First-principles data

At the HISS+SOC level, the (0 1 0) facet of ZnInNO (space group Pmc21, No. 26) (17.4-Å-thick slab) shows a calculated Eg^dir of 1.850 eV.
According to r2SCAN meta-GGA, calcium lead bromide (Ca2PbBr6) (space group P-31m, No. 162) has a calculated Eg^dir of 4.211 eV.
According to HISS, the (0 1 0) facet of indium bismuth sulfide (InBiS2) (space group C2/m, No. 12) (3.7-Å-thick slab) has a calculated Eg^dir of 1.245 eV.
According to GW (G₀W₀@r2SCAN), a 2D sheet of ScSeCl (space group Pmmn, No. 59) (N = 3 layers) has a calculated Eg^dir of 3.205 eV.
According to HSE06 hybrid DFT, the (11-20) facet of RbGaSbH (space group P3m1, No. 156) (10.9-Å-thick slab) has a calculated Eg^dir of 2.275 eV.
In the lab, bulk LiInS2 (Pna21) shows a band gap of 3.59 eV (298 K). According to HSE06 hybrid DFT, the (100) surface of LiInS2 (space group Pna21) (13.8 Å film) has a calculated Eg^dir of 2.794 eV.
According to BLYP, the (0 0 1) facet of scheelite-type RbO4I (6.5-Å-thick slab) has a calculated Eg^dir of 3.025 eV.
At the HSE12s level, the (1 0 0) facet of beryllium mercury sulfide (BeHgS2) (space group Pna21, No. 33) (9.6-Å-thick slab) shows a calculated Eg^dir of 2.849 eV.
At the HSE06 hybrid DFT level, the (1 0 0) facet of rubidium gold iodide (Rb3AuI2) (space group I4/mmm, No. 139) (5.1-Å-thick slab) shows a calculated Eg^dir of 3.937 eV.
At the rVV10 level, a 2D sheet of Mo2S2SeTe (space group Pm, No. 6) (N = 2 layers) shows a calculated Eg^dir of 0.775 eV.
At the HSE06+D3(BJ) level, a sheet of UB2O6 (space group C2) (2 layers) shows a calculated Eg^dir of 4.861 eV.
According to WC, the (1 0 0) facet of rubidium lithium fluoride (RbLi2F3) (space group I4/mmm, No. 139) (9.6-Å-thick slab) has a calculated Eg^dir of 5.848 eV.
According to BEEF-vdW, a 2D sheet of lead tin selenide (Pb5SnSe6) (space group Amm2, No. 38) (N = 2 layers) has a calculated Eg^dir of 1.056 eV.
Experimentally, bulk ScNbO4 (monoclinic wolframite-type, P2/c) has a band gap of 4.8 eV (powder, UV-vis diffuse reflectance). According to GAM, the (1 1 0) facet of monoclinic wolframite scandium orthoniobate (7.3-Å-thick slab) has a calculated Eg^dir of 3.148 eV.
According to DFT-LDA, the (1 1 0) facet of scandium gallium nitride (ScGa2N3) (space group Cmc21, No. 36) (9.7-Å-thick slab) has a calculated Eg^dir of 2.241 eV.
According to HSEsol, the (1 0 0) facet of Pb4SnSe2Te3 (space group I4mm, No. 107) (6.7-Å-thick slab) has a calculated Eg^dir of 0.961 eV.